First-principles data

With DFT-PBEsol, we obtain for Na₃CaYS₄ [P-43m] an atomic volume of 26.7 Å³ per atom.
With HISS+SOC, we obtain for the (010) surface of YTaN2O [Pmc21] (12.2 Å film) a calculated smallest valence-to-conduction band gap at the same k-point of 3.895 eV. In experiments on bulk YTaN2O (alloy, Pnma), the band gap is 2.1 eV (diffuse reflectance).
With DFT-HSE06, we obtain for a neutral S vacancy (site 1 of 7) in CdZn7S7Se [Pm] (32-atom cell) a calculated maximum gap around the Fermi energy of 2.248 eV and a calculated HOMO-LUMO energy gap ΔEHL of 2.248 eV.
Calculations on the neutral aluminum vacancy (VAl) (site 3 of 3) in Ba₂MgGa₃Al₄ [P-4m2] (30-atom host supercell, chemical potentials taken from the elemental phases) with r2SCAN+SOC (remark: doubtful: it includes the strain energy of another functional's geometry) yield a ΔEf of 0.61 eV.
Calculations on Fe₃CuSb₄Te₄ [Pm] with PET-OMat-S (machine-learned potential) (remark: not the ground state) yield a polycrystalline shear wave velocity of 1.214 km s⁻¹ and a Debye temperature derived from elastic moduli of 132.3 K.
With BLYP, we obtain for a (110)-oriented Mg₂TaN₃ surface [C2/c] (d_slab = 14.9 Å) an E_vac − E_CBM of 2.14 eV.
With DFT-HSE06, we obtain for a (110)-oriented CrMnAl₂ surface [P4mm] (d_slab = 10.2 Å) (remark: doubtful: it includes the strain energy of another functional's geometry) an E_surf of 2.00 J/m^2.
With rVV10, we obtain for antimony replacing silicon (SbSi) in Si₂SSe₃ [Cm] (12.5% Sb-doped) (remark: doubtful: the k-mesh, or the interpolation on it, may be too coarse) a total spin moment per cell of 0.333 μ_B and a maximum spin magnetic moment on a single atom of 0.076 μ_B.
Calculations on zirconium replacing lanthanum (ZrLa) (site 1 of 2) in La₆PtSe₅ [C2/m] (sublattice concentration 1/18) with DFT-PBEsol yield a density of states N(E) averaged over approximately EF ± 0.4 eV of 0.578 states/eV per atom.
With DFT-r2SCAN, we obtain for the neutral gallium vacancy (VGa) in Ru₃GaAl₂ [Cmmm] (24-atom host supercell, chemical potentials taken from the elemental phases) a ΔEf of 3.83 eV.
Calculations on Ba₂PtAl₂ [R-3m] with PET-OMAD-S (machine-learned potential) yield a minimum optical phonon frequency ω_min at the Γ point (imaginary modes negative) of 49.32 cm-1.
With vdW-DF2, we obtain for Ga₄SbP₃ [P6₃mc] an atomic volume of 25.3 Å³ per atom.
With DFT-r2SCAN, we obtain for MgZnScAs₂ [P3m1] a density of states N(E) averaged over approximately EF ± 0.4 eV of 0.439 states/eV per atom.
With DFT-r2SCAN, we obtain for the neutral cobalt vacancy (VCo) in TiCoPtGa [R3m] (32-atom host supercell) (remark: doubtful: the average over energy may be far from the value at the Fermi level itself, and can even change the other way) a density of states N(E) averaged over approximately EF ± 0.4 eV of 0.304 states/eV per atom.
With DFT-r2SCAN, we obtain for Pt₂Au [I4/mmm] a density of states N(E) averaged over approximately EF ± 0.2 eV of 1.196 states/eV per atom and an avg. Fermi velocity vF of 3.716 10⁵ m/s.
With N12, we obtain for the neutral zirconium vacancy (VZr) (site 3 of 5) in Hf₂Zr₅C₃N₄ [Cm] (42-atom host supercell) a density of states N(E) averaged over approximately EF ± 0.4 eV of 0.222 states/eV per atom.
Calculations on Ca₂AgGa₅ [Cmcm] with DFT-PBEsol yield a minimum optical phonon frequency ω_min at the Γ point (imaginary modes negative) of 48.30 cm-1.
With rev-vdW-DF2, we obtain for In₃SbTe₆ [Pm] a calculated band-gap energy of 0.00 eV.
Calculations on MgAl₂Se₄ [I-42m] with DFT (LDA) (remark: doubtful) yield a directionally averaged hole effective mass (harmonic mean) of 0.821 m_0.
Calculations on Zn₂Al₃ [P-3m1] with PET-OMAD-S (machine-learned potential) yield a bulk elastic modulus of 79 GPa.
Calculations on a (001)-oriented Ba₄Ga surface [I4/m] (d_slab = 12.5 Å) with DFT-r2SCAN yield a mean NN distance of 3.406 angstrom, a geometric slab thickness excluding atomic radii of 10.60 angstrom and a minimum interatomic distance of 3.328 angstrom.
With DFT-PBEsol, we obtain for rhodium replacing aluminum (RhAl) in sodalite-type Ca₄Al₆O₁₃ (sublattice concentration 1/12) a substitutional energy of 8.36 eV.
Calculations on a neutral Pb vacancy (site 2 of 3) in Mg2Pb3S3Se2 [Cm] (30-atom cell) with DFT-PBEsol yield a calculated maximum gap around the Fermi energy of 0.864 eV and a calculated HOMO-LUMO energy gap ΔEHL of 0.000 eV.
Calculations on SrPbAl₂O₆ [Fm-3m] with PBEsol+D3(BJ) yield an E_f of -2.44 eV per atom.